Calculated properties

MnIr3 (Cmcm), -2% biaxial strain in the (001) plane by DFT-PBEsol → longest distance from Ir to its first shell of neighbours 2.672 Å, strain normal to the (001) plane 1.258 %
α-aluminum orthoarsenate by SevenNet-0+D3(BJ) (machine-learned potential) → energy of formation -2.03 eV/atom; vs experiment: formation enthalpy -1431.1 kJ/mol (298.15 K)
palladium ditelluride (Pa-3), at 4 GPa by DFT-PBE → lowest optical phonon at the zone centre (negative if imaginary) 51.73 cm⁻¹
ScTaSbP (P-6m2), -1.2% uniaxial strain along [1-100] by DFT-PBEsol → density of states within about 0.2 eV of the Fermi level 0.388 states/eV per atom, energy relative to the unstrained cell 0.890 meV/atom, uniaxial stress, positive in tension -1.255 GPa
ordered Ti0.5Zr0.5Ta0.5Nb0.5S4 (P2/m), on the lattice of HfZrTaNbS8 by DFT (LDA) (remark: doubtful) → density of states within about 0.4 eV of the Fermi level 0.430 states/eV per atom
elemental selenium (P3121), +1.5% uniaxial strain along [0001], other dimensions held by HSE06@PBE (remark: doubtful: the k-points may have missed a band edge, or a crossing of bands) → calculated smallest direct gap 0.966 eV; vs experiment: unstrained Se (P3221): smallest direct gap 1.95 eV (at an unstated temperature)
sinoite (disilicon dinitride oxide), -1% uniaxial strain along [100] by DFT (LDA) → lowest optical phonon at the zone centre (negative if imaginary) 174.1 cm⁻¹
ordered AuCl0.5Br0.5 (P3m1) by DFT-PBE (remark: doubtful) → mean distance to the nearest neighbour 2.453 Å, lattice constant a 4.041 Å
Al3B5N8 (C2) by HSE06@PBE → calculated band gap 4.33 eV
Gd3CSb (Pm-3m) by PET-OMat-S (machine-learned potential) → shear modulus (Hill average) 49.72 GPa, Young's modulus (Hill average) 122.2 GPa, elastic constant C11 166.5 GPa, elastic constant C12 29.17 GPa, elastic constant C44 39.97 GPa
silver(I) metaphosphate (R-3c) by DFT-PBEsol → energy of formation -0.81 eV/atom
lutetium orthotantalate (P-4m2) by DFT-PBE (remark: doubtful) → mean electron mass 0.67 m_e
boron monophosphide, 2D form by DFT-PBEsol → ionization energy 5.16 eV
Ni2GeSi (P21/m) by PET-OMat-S (machine-learned potential) → bulk modulus 146 GPa
K2Au4CdS4 (Ibam) by DFT-PBE → energy of formation -0.59 eV/atom
Co2PdNi (Cmmm) by MACE-MPA-0 (machine-learned potential) → bulk modulus 195 GPa
AuPd3In4 (P3m1) by DFT-PBEsol → lattice constant a 3.182 Å, lattice constant c 17.21 Å, density 10.73 g/cm³, mean distance to the nearest neighbour 2.741 Å
NbNiSi (F-43m) by DFT (LDA) (remark: doubtful) → density of states within about 0.4 eV of the Fermi level 0.861 states/eV per atom
TaVN2 (P3m1) by PET-MAD-S 1.6 (machine-learned potential) (remark: without LO-TO splitting) → top optical phonon 633 cm-1
GaAlNAs (Pmm2) by DFT-r2SCAN (remark: doubtful) → density of states within about 0.2 eV of the Fermi level 0.082 states/eV per atom
CuAu-I In0.5Al0.5As by DFT-PBEsol → density 4.769 g/cm³, mean distance to the nearest neighbour 2.512 Å, lattice constant a 4.158 Å, lattice constant c 5.874 Å, mean distance from the As site to its 4 nearest neighbours 2.547 Å
Mg3Al2N4 (C2/c), -0.75% biaxial strain in the (010) plane by DFT-PBEsol → static permittivity 14.8
SnSiO4 (P2), +1.6% biaxial strain in the (100) plane by DFT-r2SCAN → calculated smallest direct gap 2.794 eV
PtOTe (P3m1) by DFT-PBEsol → density of states within about 0.2 eV of the Fermi level 0.104 states/eV per atom
HfZrTi2O8 (Pm) by DFT-PBE → volume 19.0 Å³/atom
GdCuZn (Imm2) by DFT (LDA) → net moment 2.37 μB/atom
InSc3O6 (Cm) by DFT (LDA) → mean electron mass 0.74 m_e
PtCu2 (P-3m1), +1% biaxial strain in the (0001) plane by revPBE → density of states within about 0.2 eV of the Fermi level 0.393 states/eV per atom, mean Fermi velocity 7.771 10⁵ m/s, energy relative to the unstrained cell 2.574 meV/atom, mean in-plane stress, positive in tension 2.865 GPa
CsCdClI2 (Pmmm) by PET-OMat-S (machine-learned potential) (remark: without LO-TO splitting) → top optical phonon 197 cm-1
ordered Ge0.125Si0.875C (P3m1) by HSE06@PBE → calculated band gap 2.89 eV
Al6PAs3Sb2 (P3m1), at 2 GPa by HSE06@PBE → calculated smallest direct gap 1.097 eV
TiTaSiGe (Pmm2) by PET-OMAD-S (machine-learned potential) (remark: without LO-TO splitting) → top optical phonon 422 cm-1